When TiPdAs (#189) is calculated with r²SCAN, the ρ is 8.057 g/cm3, the average nearest-neighbor distance ⟨d$_{NN}$⟩ is 2.530 Å, the a-axis length is 6.550 Å, the lattice constant c is 3.814 Å and the mean Pd-site bond distance (CN = 4) is 2.508 Å.
We ran r²SCAN on Li3Sb (Fm-3m) and found that its volume is 17 Å³ per atom. In the lab, it shows a volume of 17.75 Å³/atom (diffraction).
We ran GGA-PBEsol on 3R β-CuCNS (R3m) (+1% uniaxial strain along [11-20]) and found that its total (electronic + ionic) dielectric constant is 6.
When Cd5SeTe4 (I-4m2) is calculated with r²SCAN, the harmonic average of the effective mass of holes over crystal directions is 0.222 m0.
When VNi$_{2}$Ag (#123) is calculated with HSE (remark: doubtful), the average electron speed at the Fermi level is 4.826 10⁵ m/s.
When NaK$_{2}$I$_{3}$ (#164) is calculated with optB88-vdW, the CBM effective mass is 0.31 m0.
When tetragonal SrCuO$_{2}$ (+6.75% [110]/[001] shear strain) is calculated with HSE (remark: without LO-TO splitting), the highest optical phonon frequency at Γ is 510 cm-1. Measurements on unstrained SrCuO2 (Cmcm) find a highest zone-centre phonon of 580 cm⁻¹ (single crystal, polarized far-infrared reflectivity fit).
We ran sX-LDA on α-AlF$_{3}$ (#167) and found that its theoretical energy band gap is 10.5 eV. In experiments on it, the band gap is 11.0 eV (approximate value).
We ran GGA-PBEsol on Mg$_{2}$GaPN$_{4}$ (#31) (+1.6% biaxial strain parallel to (001), zero out-of-plane strain) and found that its theoretical energy band gap is 2.3 eV.
We ran vdW-DF3-opt2 on LiZrPtIn (#216) (under biaxial strain of -1% in the (001) plane) and found that its volume is 17 Å³ per atom.
We ran GGA-PBEsol on Cs$_{2}$AgAuTe$_{2}$ (#187) (uniaxial strain ∥ [0001]: +1%) and found that its lowest Γ-point phonon frequency excluding acoustic modes (imaginary reported as negative) is 30.13 cm-1.
We ran PBEsol+D3(BJ) on cristobalite-type PNO (#24) and found that its theoretical E$_{g}$ (direct) is 5.578 eV.
We ran LDA+SOC on BiCuSeO (#129) and found that its volume is 17 Å³ per atom.
When MgAgAs-type ErPdSb is calculated with GGA-PBEsol, the net magnetic moment μ is 0.9 Bohr magnetons per atom.
We ran GGA-PBEsol on Mg2HgZn2Se5 (I-4m2) (at 2 GPa) and found that its theoretical E$_{g}$ (direct) is 0.981 eV.
We ran r²SCAN on zinc-blende GeC and found that its ω$_{max}$(Γ) of the simulation cell is 760.4 cm-1.